Zr2Ta3Ru in P63/mmc was studied in r²SCAN, where its computed VBM–CBM gap equals 0.00 eV. Ag2HfF6 in C2/c was studied in HSE06, where its computed VBM–CBM gap equals 4.16 eV. OsOCl$_4$ in P2$_1$/c was studied in r2SCAN+rVV10, where its computed VBM–CBM gap equals 1.15 eV. Within HSE06, CaLaON in P4/mmm is found to have a computed VBM–CBM gap of 1.06 eV. Within HSE06, TlHgAlF6 in Imma is found to have a computed VBM–CBM gap of 4.29 eV. Within HSE06, Ca$_2$ZnSnF$_8$ in P2/m is found to have a computed VBM–CBM gap of 4.47 eV. Within HSE06, Ba$_2$MnTiSe$_6$ in P$\bar{3}$m1 is found to have a computed VBM–CBM gap of 0.10 eV. K$_2$IF in P4/nmm was studied in HSE06, where its computed VBM–CBM gap equals 5.43 eV. Within HSE06, InGaSn$_3$ in P2$_1$/m is found to have a computed VBM–CBM gap of 0.00 eV. C$_4$H$_7$ON in P$\bar{1}$ was studied in HSE06, where its computed VBM–CBM gap equals 6.40 eV. BaAsS$_2$ in C2 was studied in r2SCAN+rVV10, where its computed VBM–CBM gap equals 1.54 eV. Pd$_4$Sn$_3$Si in Pm was studied in HSE06, where its computed VBM–CBM gap equals 0.00 eV. PuMg2Ca2N4 in C2/m was studied in HSE06, where its computed VBM–CBM gap equals 1.46 eV. C16H21BrO in P21 was studied in HSE06, where its computed VBM–CBM gap equals 4.59 eV. LaInSn$_2$Br$_8$ in P2/m was studied in r2SCAN+rVV10, where its computed VBM–CBM gap equals 1.99 eV. MnNiRuGa in F$\bar{4}$3m was studied in r²SCAN, where its computed VBM–CBM gap equals 0.00 eV. BaCu2MnBr8 in C2/m was studied in HSE06, where its computed VBM–CBM gap equals 1.03 eV. Rb2CuBr3Cl in Immm was studied in HSE06, where its computed VBM–CBM gap equals 0.00 eV. Ag$_2$ZrSe$_2$S in C2/m was studied in HSE06, where its computed VBM–CBM gap equals 1.50 eV. Ga$_4$V$_2$O$_9$ in P$\bar{3}$c1 was studied in HSE06, where its computed VBM–CBM gap equals 2.50 eV. GeNF in Cmc21 was studied in HSE06, where its computed VBM–CBM gap equals 4.48 eV. Within HSE06, NaBeInBr$_4$ in P2$_1$/m is found to have a computed VBM–CBM gap of 3.99 eV. Within HSE06, MnPdAsO$_6$ in C2/c is found to have a computed VBM–CBM gap of 1.56 eV. Within HSE06, KNaGa2Cl8 in R-3 is found to have a computed VBM–CBM gap of 6.05 eV. C$_{10}$H$_8$Cl$_2$CuN$_2$ in C2/c was studied in HSE06, where its computed VBM–CBM gap equals 3.17 eV. Mg5CdS6 in C2/m was studied in GW (G0W0 from r2SCAN), where its computed VBM–CBM gap equals 3.74 eV. Within HSE06, Li$_2$NdTmSe$_4$ in P2/m (remark: 4f levels left out) is found to have a computed VBM–CBM gap of 2.24 eV. Within HSE06, lithium peroxide in Immm is found to have a computed VBM–CBM gap of 4.08 eV. Experimentally, Li2O2 (P63/mmc) has an optical gap of 3.0 eV (powder, 295 K, UV/Vis diffuse reflectance). Within HSE06, In$_2$NpF$_4$ in P$\bar{1}$ is found to have a computed VBM–CBM gap of 0.00 eV. Within HSE06, Ni2PtGe in I4/mcm is found to have a computed VBM–CBM gap of 0.00 eV. Within r²SCAN, Zr3Cu2Ga4 in C2/m is found to have a computed VBM–CBM gap of 0.00 eV. Within HSE06, CsKNaH$_3$ in P2$_1$/m is found to have a computed VBM–CBM gap of 3.81 eV.